DFT results

According to revTPSS, Sc3AlN4 (R-3m) has a theoretical energy of the lowest unoccupied state relative to the highest occupied state of 0.182 eV. According to GGA-PBEsol, TiSiGe (P2/c) has a mean atomic volume of 14.6 Å³ per atom. At the revPBE level, a sheet of O1-NiO2 (P-3m1) (2 layers) shows an EA of 6.85 eV. According to GGA-PBEsol, the (001) surface of HfTiO4 (P2/c) (10.1 Å film) has an ionization potential of 6.09 eV. According to GGA-PBEsol, SrCdSnH₂ (P3m1) (remark: doubtful) has an elastic tensor component C44 of 29.89 GPa, an isotropic Poisson ratio (VRH) of 0.218, a longitudinal sound velocity vl (polycrystalline) of 3.710 km s⁻¹, an aggregate shear-wave velocity VS of 2.227 km s⁻¹ and a θD from elastic constants of 278.1 K. At the rev-vdW-DF2 level, the Vac_Sc× defect in Sc₂Ge₂Te₅ (P3̄m1) (36 atoms per supercell, pure elements as reference) shows a formation energy E_f of 4.25 eV. At the HSE06+D3(BJ) level, the (010) surface of SrCaH4 (Pmc21) (13.9 Å film) shows an EA of 1.00 eV. According to GGA-PBE, Hf6SnSiO16 (C2/m) has an enthalpy of formation of -3.12 eV atom⁻¹. According to HSE06@PBE, a (112̄0)-oriented surface of yttrium orthoaluminate (YAlO₃) (R3̄c) (10.6 Å thick film) has a theoretical band-gap energy of 5.61 eV. At the GGA-PBE level, GeSi₃(010) (P2₁/m) (H-passivated thin film, t = 7.8 Å) shows an EA of 3.19 eV. According to r2SCAN+rVV10, the Sc_Th× defect in ThSc₃As₄ (Pm3̄m) (32 atoms per supercell, pure elements as reference) has a formation energy E_f of -0.87 eV. At the LDA level, a neutral O vacancy (4-fold site) in Na2SiO3 (Cmc21) (36-atom cell, from the pure elements) (remark: doubtful: it includes the strain energy of another functional's geometry) shows a formation energy E_f of 6.31 eV. At the SevenNet-l3i5 (machine-learned potential) level, Fe₃CoPdNi (Amm2) shows a bulk modulus of 179 GPa. At the GGA-PBEsol level, tetragonal diplatinum silicide shows a cell length a of 3.930 angstrom and a c of 5.942 angstrom. In experiments on Pt2Si (I4/mmm), a = 3.933, c = 5.91 Å. At the LDA level, the Cu_Ru defect in RuIrCo₃ (Cm) (25% Cu-doped) shows a N(E) within ~0.4 eV of EF of 1.530 states/eV per atom, a spin polarization P close to the Fermi level of -5.45 %, a net spin magnetic moment per cell of 7.882 μB and a largest single-site spin moment (m_max) of 1.085 μB. According to PBEsol+D3(BJ), monoclinic gallium(III) oxide(100) (17.9 Å thick film) (remark: doubtful: it includes the strain energy of another functional's geometry) has a surface energy of 0.92 J/m^2.